{"compound": "zinc metastannate (ZnSnO3)", "space_group": "Pnc2, orthorhombic", "system": "neutral Sn antisite on the Zn site, 40-atom cell", "method": "HSE06", "computed widest band gap in the vicinity of the Fermi level [eV]": 2.089, "computed E_gap (HOMO-LUMO) [eV]": 0.000, "experimental value": "undoped ZnSnO3 (R-3): optical gap = 3.7 eV (at an unstated temperature, by optical absorption)"}